1. Ga<sub>5</sub>Ni<sub>3</sub>Zr<sub>2</sub> (space group Cmc2<sub>1</sub>), (010) slab, without spin polarization: r²SCAN work function 4.6 eV
2. InSc<sub>3</sub> (space group Pm-3m): the RPA on formation and cohesion (on r2SCAN's orbitals) (remark: from fcc In) ACFDT-RPA formation energy -0.264 eV/atom
3. Gd2Ti2O7 (space group Fd-3m): r²SCAN theoretical density 6.58 g/cm3, energy relative to competing phases -7 meV per atom, cohesive energy (E<sub>coh</sub>) 6.98 eV/atom; vs experiment: density = 6.66 g/cm³
4. VCu<sub>3</sub>O<sub>6</sub> (space group Cmc2<sub>1</sub>), transition: Néel: HSE06 fit to orders mean-field Néel temperature T_N from HSE06 energy mapping 21 K, paramagnetic Curie temperature θ<sub>p</sub> by energy-mapping analysis with HSE06 15 K, width of the magnon spectrum from mapping HSE06 energies of magnetic orders onto a spin model 22 meV, magnon speed from a fit to HSE06 energies of magnetic configurations 2.1 km/s
5. Ti<sub>2</sub>AlO<sub>5</sub> (space group Cmcm): PBEsol+DMFT at 600 K, paramagnetic effective mass enhancement from dynamical mean-field theory 1.73, coefficient of the T-linear electronic heat capacity per formula unit in DMFT 17.7 mJ/(mol K²), maximum root-mean-square z component of the instantaneous local moment in DMFT 1.25 Bohr magnetons, largest dynamically screened local magnetic moment along a single axis in the paramagnetic phase (DMFT) 0.32 Bohr magnetons, paramagnetic bandgap E<sub>g</sub> calculated with DMFT 0.0 eV
6. PtMn<sub>3</sub> (space group P6<sub>3</sub>/mmc), (20-21) slab: r²SCAN E<sub>surf</sub> 1.6 J/m^2
7. TaTiSi (space group Fmmm), (101) slab: r²SCAN E<sub>surf</sub> 2.5 J/m^2
8. P<sub>4</sub>O<sub>7</sub>Se (space group P-1): r²SCAN r2SCAN-calculated ε<sub>inf</sub> 3.01
9. CaCo<sub>4</sub>Te<sub>4</sub>O<sub>12</sub>Cl<sub>2</sub> (space group C2/c): r2SCAN+U+rVV10 cell volume per atom 16 A^3/atom; vs experiment: volume = 15.96 Å³/atom (296 K, diffraction)
10. BaLiP (space group P6<sub>3</sub>/mmc), (0001) slab: r²SCAN E<sub>surf</sub> 0.7 J/m^2
11. BeOs<sub>3</sub>Ti<sub>4</sub> (space group P4/mmm), (001) slab: r²SCAN E<sub>surf</sub> 2.6 J/m^2
12. PbSiO<sub>4</sub> (space group I-4): AFQMC on cohesion (with the RPA's size correction) AFQMC cohesive energy 5.006 eV/atom, ratio of the correlation contribution to the total cohesive energy 42 %
13. BeCaO<sub>2</sub> (space group P3<sub>1</sub>21), (02-21) slab: r²SCAN E<sub>surf</sub> 1.4 J/m^2
14. NaLaC2O6 (space group Pmc21): r2SCAN+rVV10 cell volume per atom 12 A^3/atom
15. chalcopyrite SnZnAs<sub>2</sub>: G0W0@HSE06 with spin-orbit coupling signed inversion gap at the G0W0 level (negative when bands are inverted) 0.78 eV, class margin from G₀W₀ quasiparticle energies 0.78 eV
16. Ge<sub>5</sub>Te<sub>6</sub> (space group R-3m): r2SCAN+D4 calculated VBM–CBM gap 0.0 eV
17. Sc2O2S (space group P63/mmc): r²SCAN formation energy from the elements -3.3 eV/atom; vs experiment: formation enthalpy = -1828 kJ/mol (hexagonal, 298 K)
18. NbSe4 (space group P4/mcc), (100) surface: r²SCAN work function 5.4 eV
19. CaO<sub>3</sub> (space group Aea2): HSE06 calculated smallest direct gap 4.68 eV
20. KAsF6 (space group R-3): diffusion Monte Carlo on cohesion (with LDA's fixed nodes) DMC cohesive energy 3.84 eV/atom
21. PbLa<sub>2</sub>Te (space group R-3m): r2SCAN+rVV10 formation energy from the elements -1.4 eV/atom
22. Mn<sub>2</sub>PbO<sub>6</sub> (space group P-31m): r2SCAN+U compression modulus 184 GPa
23. HfAs2 (space group Pnma): r²SCAN theoretical density 9.70 g/cm3, energy relative to competing phases -29 meV per atom, cohesive energy (E<sub>coh</sub>) 4.90 eV/atom, total DOS at the Fermi energy 0.09 per eV per atom
24. Fe9O10 (space group P-1), double counting: fixed, bands: pbesol, kelvin: 600: PBEsol+DMFT at 600 K with a fixed double counting magnetic-ion share of the DMFT DOS at the gap edge where that share is smaller (0 if gapless or if a wide band sets the gap) 0.00 %